DFT results

- C54 TiSi2 (Fddd): r2SCAN+D4 elastic modulus C33 440 GPa, elastic modulus C44 79.9 GPa, elastic modulus C66 126 GPa
- hcp Gd (P63/mmc): vdW-DF-cx compression modulus 38 GPa; vs measured: bulk modulus 37.9 GPa (CRC handbook value)
- rock-salt CaS (Fm-3m): r²SCAN (remark: without LO-TO splitting) highest phonon wavenumber at q = 0 (without LO–TO splitting) 228 1/cm; vs measured: highest zone-centre phonon 229 cm⁻¹ (single crystal, infrared reflection)
- orthorhombic Nd2Te3 (Pnma): r2SCAN+D3 ΔEf -1.8 eV/atom; vs measured: Nd2Te3 (phase not stated): formation enthalpy -190 kcal/mol (298 K)